Calculated properties

Compound & Symmetry & Case & Functional & Remark & Result & experimental value \\
\hline
monoclinic AlGa$_{2}$P$_{2}$Sb & Cm & - & PBEsol & doubtful: it relaxed to a cell whose proportions differ from the given one's by over 8% & max. Γ phonon freq. (computed cell) 424.5 cm⁻¹ & - \\
orthorhombic AuSn & Pnma & - & LDA & - & N(E) within ~0.2 eV of E$_{F}$ 0.440 states/eV per atom & - \\
CrGe2 & Fmmm & - & vdW-DF3-opt1 & - & N(E) within ~0.4 eV of E$_{F}$ 0.362 states/eV per atom & - \\
tetragonal CsBe$_{4}$P$_{2}$As & P4/mmm & - & mTASK & - & electron effective mass 0.35 m₀ & - \\
rhombohedral MgZn$_{4}$O$_{5}$ & R$\bar{3}$m & - & PBEsol & - & lowest Γ-point phonon frequency excluding acoustic modes (imaginary reported as negative) 77.71 cm⁻¹ & - \\
orthorhombic HgMgSe$_{2}$ & Pmc2$_{1}$ & (001)-plane biaxial strain: +3.6% & r2SCAN & - & lowest Γ-point phonon frequency excluding acoustic modes (imaginary reported as negative) 21.98 cm⁻¹ & - \\
monoclinic Hf$_{2}$N$_{2}$O & C2/m & - & SevenNet-l3i5 (machine-learned potential) & - & lowest Γ-point phonon frequency excluding acoustic modes (imaginary reported as negative) 83.75 cm⁻¹ & - \\
monoclinic RbAlTe$_{2}$ & C2/c & - & LC-ωPBE & - & calculated minimum direct band gap 7.557 eV & - \\
monoclinic Ca$_{2}$Pb$_{3}$O$_{8}$ & C2/m & under 5 GPa pressure & HISS & - & calculated minimum direct band gap 3.470 eV & - \\
monoclinic CaCdAl$_{8}$O$_{14}$ & C2 & - & r2SCAN & doubtful & hole effective mass (harmonic mean over directions) 1.622 m₀ & - \\
rhombohedral Zn$_{3}$Sn$_{2}$S$_{3}$Se$_{2}$ & R3m & under 2 GPa pressure & PET-OMAD-S (machine-learned potential) & without LO-TO splitting & top zone-centre optical mode 259 cm⁻¹ & - \\
trigonal La$_{3}$In$_{2}$Ga & P$\bar{3}$m1 & - & PBEsol & without LO-TO splitting & top zone-centre optical mode 145 cm⁻¹ & - \\
monoclinic W$_{2}$SnSeS$_{4}$Te & Cm & - & r2SCAN+rVV10 & - & electron effective mass 1.28 m₀ & - \\
hexagonal NaBC & P$\bar{6}$m2 & - & HSE06 & - & calculated minimum direct band gap 1.856 eV & - \\
orthorhombic TiSnS$_{4}$ & P222$_{1}$ & - & LDA & - & calculated minimum direct band gap 1.491 eV & - \\
wurtzite InAs & P63mc & -0.8% uniaxial strain along [0001] & HSE06 & - & calculated minimum direct band gap 0.494 eV & InAs (wurtzite, P63mc): band gap = 0.48 eV (nanostructure, 10 K, polarized photocurrent spectroscopy) \\
orthorhombic Ti$_{3}$Nb & Amm2 & - & OFR2 & - & N(E) within ~0.2 eV of E$_{F}$ 1.650 states/eV per atom; average v$_{F}$ 2.532 10⁵ m/s & - \\
rhombohedral Li$_{4}$NCl & R$\bar{3}$m & (0001)-plane biaxial strain: -0.5% & rev-vdW-DF2 & doubtful & hole effective mass (harmonic mean over directions) 0.975 m₀ & - \\
tetragonal magnesium oxide & P4$_{2}$/mnm & - & HSE06 & - & calculated E$_{gap}$ 5.1 eV & MgO (rock salt, Fm-3m): band gap = 7.7 eV \\
ε-iron monosilicide & P2$_{1}$3 & under biaxial strain of +3% in the (001) plane, other dimensions fixed & PBEsol & doubtful: the gap is so narrow that the bands may be crossed or inverted & calculated E$_{gap}$ 0.1 eV & unstrained FeSi (B20 (ε), P213): band gap = 0.05 eV \\
hexagonal SnN & P$\bar{6}$2m & - & SevenNet-0 (machine-learned potential) & - & V/N 15 Å^3/atom & - \\
trigonal MgCd$_{3}$S$_{4}$ & P3m1 & +3% strain along the [0001] axis, no transverse cell relaxation & PET-OMAD-S+D3(BJ) (machine-learned potential) & - & strain energy per atom 6.092 meV atom⁻¹; uniaxial tensile stress (negative in compression) 2.747 GPa & - \\
In4LaY & F-43m & - & WC & - & V/N 25 Å^3/atom & - \\
LaCrO3 & R-3c & - & PET-OMat-S (machine-learned potential) & not the ground state & lowest Γ-point phonon frequency excluding acoustic modes (imaginary reported as negative) 45.90 cm⁻¹ & - \\